Calculated properties

Sr2ZnGa2 in C2/m by HSE06 => calculated Eg 0.00 eV
MnFe2MgN in P4/mmm by optB86b-vdW+SOC => calculated Eg 0.00 eV
Zr4RuRh(101) in P4/mmm, film 9.4 angstroms in thickness by PBEsol => calculated Eg 0.00 eV
HfIrSn(110) in F-43m, film 4.5 angstroms in thickness by HSE06 => calculated Eg 0.00 eV
InAl5Se5S in Cm by r2SCAN+D3(BJ) => calculated Eg 1.54 eV
SrRuOsO6(11-20) in P312, film 7.9 angstroms in thickness by HSE06 (remark: doubtful) => calculated Eg 1.10 eV
InGa4AlAs3N3 in P1 by HSE06 => calculated Eg 0.58 eV
HfZr2S3Te3 in P1 by LDA => calculated Eg 0.00 eV
PtPdTe4(110) in C2/m, film 7.9 angstroms in thickness by HSE06 => calculated Eg 0.00 eV
TiPdGe(11-20) in P-6m2, film 6.4 angstroms in thickness by r2SCAN => calculated Eg 0.00 eV
WInO4(001) in P2_1/c, film 8.0 angstroms in thickness by HSE06 => calculated Eg 0.00 eV
ordered GaP0.2As0.6Sb0.2 in Imm2 by SCAN+rVV10 => calculated Eg 0.46 eV
WIr in Cmmm by HISS => calculated Eg 0.00 eV
ordered In0.5Al0.5Se(11-20) in R3m, film 3.7 angstroms in thickness by HISS => calculated Eg 1.55 eV
sigma-Ni2P2O7(010), film 4.9 angstroms in thickness by HSE06 (remark: not the ground state) => calculated Eg 4.17 eV
LaYCd6 in P4/mmm by HSE12 => calculated Eg 0.00 eV
La4Ir3RhAu2 in Cm by PBEsol+DMFT => calculated Eg 0.00 eV
BeZnTe2(010) in Pna2_1, film 12.4 angstroms in thickness by HSE12 => calculated Eg 3.13 eV
Ba3ScTi2O9 in P-3m1 by HSE06 (remark: doubtful: the cell isn't fully relaxed) => calculated Eg 0.00 eV
Hf5N4(100) in I4/m, film 3.5 angstroms in thickness by HSE06 => calculated Eg 0.00 eV
Mg2Pb3Se3S2 in Imm2 by r2SCAN => calculated Eg 1.01 eV
FeCo2B(010) in Pnma, film 6.5 angstroms in thickness by HSE06 => calculated Eg 0.00 eV
TiW(110) in Cmme, film 5.1 angstroms in thickness by PBEsol => calculated Eg 0.00 eV
SrPdSb(11-20) in P-6m2, film 6.8 angstroms in thickness by HISS+SOC => calculated Eg 0.00 eV
Fr2MoOCl5 in I4mm, (100) surface, 7.3 Å film by HSEsol => calculated Eg 2.73 eV
BaZn2AlGe in I4mm by r2SCAN+SOC => calculated Eg 0.00 eV
rutile-type SiO2(100), film 8.4 angstroms in thickness by r2SCAN+D3(BJ) => calculated Eg 5.66 eV [measured: bulk SiO2 (P42/mnm): optical gap 8.75 eV (single crystal, 290 K, optical absorption threshold)]
Mg2AgGaSeS3 in Cm by HSE06 => calculated Eg 3.08 eV
ordered In0.2Ga0.6Al0.2Sb in Cm by HISS+SOC => calculated Eg 0.91 eV
MnN in I4/m by HSE06 => calculated Eg 0.00 eV
Ni4CuAl5(101) in P4/mmm, film 8.5 angstroms in thickness by PBEsol => calculated Eg 0.00 eV
HgIn2PbBr4 in C2/m by GW (G0W0@HSE06) => calculated Eg 2.19 eV